{"formula": "Cd3S2Se", "sg": "P63mc", "xc": "HISS", "computed band-gap energy [eV]": 2.17}
{"formula": "ScCuSe2", "sg": "P-421m", "case": "on the lattice of ScCuS2", "xc": "PBEsol", "remark": "doubtful", "ε∞ (isotropic average)": 14.32, "long-wavelength refractive index n∞ averaged over polarisation directions": 3.784}
{"formula": "Ba2CaMgZn2Se6", "sg": "C2/m", "xc": "PBEsol", "E_form [eV per atom]": -1.46}
{"formula": "Cu3YAl2O6", "sg": "C2/m", "xc": "MACE-MPA-0 (machine-learned potential)", "Debye temperature from elastic constants [K]": 505.5}
{"formula": "Ga4TeSeS2", "sg": "R3m", "xc": "rVV10", "volume [Å³/atom]": 25.5}
{"formula": "ZrSeTe", "sg": "C2/m", "case": "-0.8% uniaxial strain along [100]", "xc": "r2SCAN+rVV10", "longest Se–neighbour distance in the first coordination sphere [angstrom]": 2.688, "average Poisson strain [%]": 0.160}
{"formula": "KAlO2", "sg": "P63/mmc", "measured": "KAlO2 (cubic, Fd-3m): refractive index = 1.603 (single crystal, at 589 nm)", "xc": "AM05", "ε∞ (isotropic average)": 3.254, "long-wavelength refractive index n∞ averaged over polarisation directions": 1.804, "double refraction (ne − no)": 0.030}
{"formula": "Si6CGe5", "sg": "C2", "xc": "HISS+SOC", "volume [Å³/atom]": 18.7}
{"formula": "Ba2SrCaS4", "sg": "Cmmm", "xc": "WC", "remark": "doubtful: it includes the strain energy of another functional's geometry", "E_form [eV per atom]": -2.10}
{"formula": "Al4As3Sb", "sg": "P-4m2", "xc": "r2SCAN+SOC", "computed band-gap energy [eV]": 1.23}
{"formula": "27R-SiC", "case": "-0.8% biaxial strain in the (0001) plane", "xc": "MACE-MPA-0+D3(BJ) (machine-learned potential)", "strain energy per atom [meV atom⁻¹]": 2.420, "half-trace of the in-plane stress tensor (compression negative) [GPa]": -4.747}
{"formula": "YTaO4", "sg": "Cmc21", "measured": "YTaO4 (C2/c): band gap = 5.0 eV (transmittance)", "xc": "HSE06", "computed smallest valence-to-conduction band gap at the same k-point [eV]": 5.415}
{"formula": "AuCNS", "sg": "Pnnm", "xc": "HISS", "maximum zone-centre vibrational frequency of the computational cell [cm⁻¹]": 2341}
{"formula": "Rb2Au2HfS4", "sg": "C222", "case": "on the lattice of Rb2Ag2HfS4", "xc": "HSE06", "average nearest-neighbor distance [angstrom]": 2.703, "⟨dNN⟩ (Au site, 4-fold coordination) [angstrom]": 2.591}
{"formula": "Lu2Ti2O7", "sg": "C2/m", "xc": "mBEEF", "computed smallest valence-to-conduction band gap at the same k-point [eV]": 4.320}
{"formula": "KAuSe2", "sg": "P4/mbm", "case": "-2% biaxial strain in the (100) plane", "measured": "unstrained KAuSe2 (P4/mbm): highest zone-centre phonon = 231 cm⁻¹ (far-infrared absorption)", "xc": "r2SCAN", "remark": "without LO-TO splitting", "highest optical phonon frequency at Γ [cm⁻¹]": 231}